Calculated properties

[r2SCAN+D3(BJ)] orthorhombic RbAuSe (Cmcm, No. 63): calculated Eg^dir = 2.247 eV
[GFN1-xTB (tight binding)] hexagonal TaMo3S8 (P-6m2, No. 187), (0001) biaxial strain, ε = +3% (remark: doubtful: it relaxed to a cell whose proportions differ from the given one's by over 8%): volume = 18.6 Å^3/atom
[DFT-r2SCAN] orthorhombic Sn2GeSiO8 (Pmmm, No. 47), (100) biaxial strain, ε = +1%: a = 2.981 Å, lattice parameter b = 6.515 Å, length of lattice vector c = 6.539 Å, D_calc = 6.096 g/cc, average nearest-neighbor distance = 1.925 Å, shortest Si–neighbor distance in the first coordination shell = 1.872 Å
[DFT-PBE] cementite (Fe3C) (Pnma, No. 62), +2% axial strain in the [001] direction: near-Fermi-level density of states (DOS, window half-width ≈ 0.4 eV) = 0.859 states/eV per atom, spin polarization near EF = -21.86 %, largest single-site spin moment (m_max) = 2.000 μ_B, ΔE vs. the undeformed cell = 2.290 meV per atom, uniaxial stress (tension positive) = 4.107 GPa
[SevenNet-0 (machine-learned potential)] tetragonal Re2TeMoO12 (P4mm, No. 99) (remark: without LO-TO splitting): highest-frequency Γ mode without LO–TO splitting = 897 cm⁻¹
[EAM (force field)] hexagonal PtAu (P-6m2, No. 187): shear modulus (VRH average) = 36.75 GPa, modulus of elasticity (Hill average) = 104.2 GPa, energy relative to the CuPt-type phase = 3.41 meV per atom, ν (Hill average) = 0.417, longitudinal sound velocity vl (polycrystalline) = 3.578 km/s, aggregate shear-wave velocity VS = 1.348 km/s
[DFT-PBEsol] tetragonal KLaTi2O6 (I-42m, No. 121), (001) biaxial strain, ε = -1.5%: relative change in the (001) interplanar spacing = 1.225 %
[PET-OMAD-S (machine-learned potential)] MoB-type WB, -1.5% axial strain in the [001] direction: volume = 10.2 Å^3/atom; vs observed: unstrained WB (I41/amd): volume = 10.27 Å³/atom (diffraction)